Computed values

DFT-PBE run on NiAs-type SnCu (10-10), film 14.1 angstroms in thickness finished: work function = 4.18 eV
DFT (LDA) run on monoclinic PdNiGeSi (001) in P21/m, film 18.0 angstroms in thickness finished: work function = 4.76 eV
r2SCAN+rVV10 run on HfTiN in Cmmm, (010) surface, 14.9 Å film finished: work function = 3.68 eV
DFT-r2SCAN run on rhombohedral Si2CGe (11-20) in R3m, film 10.1 angstroms in thickness finished: work function = 4.62 eV
DFT (LDA) run on FeSe, (10-10) film, about 10 Å thick, with Te for the outermost Se finished: work function = 4.65 eV
DFT-PBE run on orthorhombic TiMo2 (010) in Fmmm, film 4.6 angstroms in thickness finished: work function = 4.46 eV
LAK run on BiSbSTe2, P-on-Te substitution (next to 2 Bi and 1 Sb) in a sheet, P doping level: 12.5% (remark: doubtful) finished: work function = 5.05 eV
DFT-PBE run on hexagonal zirconium mononitride (10-10) in P63/mmc, film 8.2 angstroms in thickness finished: work function = 3.90 eV [experimental value: ZrN (Fm-3m): work function 3.9 eV]
AM05 run on orthorhombic NiPdSi2 (100) in Pmn21, film 6.8 angstroms in thickness finished: work function = 4.51 eV
DFT (LDA) run on hcp Al in P63/mmc, (11-20) surface, 8.5 Å film finished: work function = 4.09 eV [experimental value: Al (Fm-3m): work function 4.26 eV]
DFT-PBE run on PtNiSi2, (010) film, around 12 Å in thickness, indices relative to the ordered structure's axes, outermost Pt exchanged for Ir finished: work function = 4.86 eV
DFT-PBE run on ScVC2 in R-3m, (11-20) surface, 9.2 Å film finished: work function = 3.49 eV
DFT (LDA) run on indium(III) antimonide, (010) film, approximately 9 Å thick finished: work function = 4.59 eV
DFT-PBEsol run on RuP in Pnma, (100) surface, 8.2 Å film finished: work function = 4.99 eV
DFT-PBEsol run on Cd in I4/mmm, (001) surface, 10.1 Å film finished: work function = 3.96 eV [experimental value: Cd (P63/mmc): work function 4.04 eV (approximate, photoelectric threshold)]
PBE+D3 run on tetragonal Mg2SnSiN4 (100) in I-4, film 7.1 angstroms in thickness (remark: doubtful: the cells may differ in a second way, such as a distortion that only some of them made, so their differences needn't come from the stated change) finished: work function = 5.43 eV
r2SCAN+rVV10 run on ThCr2Si2-type Ba-122 (100), film 7.8 angstroms in thickness (remark: doubtful) finished: work function = 3.14 eV [experimental value: BaFe2As2 (122-type iron arsenide, I4/mmm): work function 1.8 eV ((001) face, photoemission spectroscopy)]
DFT-PBEsol run on cubic molybdenum monocarbide (110) in F-43m, film 8.2 angstroms in thickness finished: work function = 4.97 eV [experimental value: MoC (phase not stated): work function 3.8 eV]
DFT-r2SCAN run on NaYAgIn, (110) film, approximately 8 Å thick finished: work function = 3.38 eV
DFT-PBEsol run on hexagonal Sn2CGe (10-10) in P63mc, film 6.8 angstroms in thickness finished: work function = 4.40 eV
DFT-r2SCAN run on tetragonal Be3Ni (100) in I4/mmm, film 9.4 angstroms in thickness finished: work function = 4.69 eV
DFT (LDA) run on ZrSnSe4 in P2/m, sheet, 2 layers finished: work function = 6.14 eV
WC run on fcc nickel (111), film 4.1 angstroms in thickness finished: work function = 5.19 eV [experimental value: work function 5.35 eV (fcc, single crystal, (111) face, photoemission)]
DFT (LDA) run on hexagonal close-packed lutetium (0001), film 8.0 angstroms in thickness finished: work function = 3.60 eV [experimental value: Lu (hcp, P63/mmc): work function 3.3 eV]
DFT-HSE06 run on cubic RuGe (110) in Pm-3m, film 4.3 angstroms in thickness finished: work function = 4.73 eV
DFT-r2SCAN run on NbPS in Immm, (001) surface, 18.0 Å film finished: work function = 5.19 eV
PBE+D3(BJ) run on MoReS4 in Pm, sheet, 3 layers finished: work function = 4.44 eV
DFT-PBE run on tetragonal RuIr (110) in P4/mmm, film 7.6 angstroms in thickness finished: work function = 5.24 eV
DFT-PBEsol run on orthorhombic PtCu5 (010) in Cmmm, film 5.4 angstroms in thickness (remark: doubtful) finished: work function = 4.70 eV
DFT-PBE run on B2 CoTi (110) in Pm-3m, film 12.7 angstroms in thickness finished: work function = 4.11 eV
DFT-PBE run on B2 W0.5Mo0.5 (110) in Pm-3m, film 9.0 angstroms in thickness finished: work function = 4.70 eV
DFT-PBEsol run on monoclinic TaMnGe4 (100) in C2/m, film 8.2 angstroms in thickness finished: work function = 4.57 eV